Computed values

| crystal | space group | system | method | remark | result | experiment |
|---|---|---|---|---|---|---|
| Y4Hf3ZrSb4 | C2/m | - | PET-OMat-S (machine-learned potential) | - | lowest Γ-point phonon frequency excluding acoustic modes (imaginary reported as negative) 46.16 cm-1 | - |
| orthorhombic Pb2CGe | Fmm2, orthorhombic | - | r2SCAN | - | formation energy per atom 0.58 eV atom⁻¹ | - |
| tetragonal indium(I) tetrafluoroborate (InBF4) | I-42m, tetragonal | - | r2SCAN | without LO-TO splitting | highest optical phonon frequency at Γ 1023 cm-1 | - |
| ScPdCuSn | F-43m | - | HSE12s | - | lowest Γ-point phonon frequency excluding acoustic modes (imaginary reported as negative) 102.0 cm-1 | - |
| orthorhombic AuYSrSTe2 | Cmcm, orthorhombic | - | r2SCAN | - | formation energy per atom -1.51 eV atom⁻¹ | - |
| MgZn3Te4 | P-43m | -1.5% biaxial strain in the (110) plane | r2SCAN | without LO-TO splitting | highest optical phonon frequency at Γ 275 cm-1 | - |
| orthorhombic ZnMg3O4 | Cmmm, orthorhombic | - | TPSS | doubtful: it includes the strain energy of another functional's geometry | formation energy per atom -2.46 eV atom⁻¹ | - |
| orthorhombic InAu2 | Cmcm, orthorhombic | fixed Li2In cell | HSE12 | - | mean density of states in a window of roughly ±0.2 eV centred on EF 0.189 states/eV per atom | - |
| YCu3Sb2 | P-3m1 | - | r2SCAN | without LO-TO splitting | highest optical phonon frequency at Γ 176 cm-1 | - |
| orthorhombic GaTiSi | Cmcm, orthorhombic | +2.4% equibiaxial strain in (001), other strain components zero | r2SCAN | - | calculated Eg 0.00 eV | - |
| tetragonal MnNaSb | P4/nmm, tetragonal | -0.5% strain applied along the [100] axis | r2SCAN | - | highest phonon frequency at q = 0 for the cell used in the calculation 207.5 cm-1; largest single-site spin moment (m_max) 4.398 Bohr magnetons; ΔE vs. the undeformed cell 0.118 meV per atom; uniaxial normal stress (compression negative) -0.287 GPa | unstrained MnNaSb (P4/nmm): ordered moment 4.08 μB (for Mn, at 24 K, by neutron diffraction) |
| orthorhombic Al2BaSe4 | Cccm, orthorhombic | - | PBEsol+SOC | - | calculated Eg 2.90 eV | - |
| orthorhombic PbAl2Co2Si | Imma, orthorhombic | - | r2SCAN | - | formation energy per atom -0.09 eV atom⁻¹ | - |
| rhombohedral Mg2SeTe | R-3m, rhombohedral | -0.5% strain applied along the [1-100] axis | r2SCAN | - | ΔE vs. the undeformed cell 0.179 meV per atom; uniaxial normal stress (compression negative) -0.482 GPa | - |
| tetragonal GaHg2CuTe4 | I-4, tetragonal | - | PBEsol | - | C44 26.48 GPa; Poisson's ratio νH in the Hill approximation 0.326; polycrystalline longitudinal sound velocity 3.214 km/s; polycrystalline transverse sound velocity 1.632 km/s; ΘD (elastic) 174.6 K | - |
| tetragonal NiIr5 | P4/mmm, tetragonal | +1% (110) biaxial strain | HSE12 | - | calculated Eg 0.00 eV | - |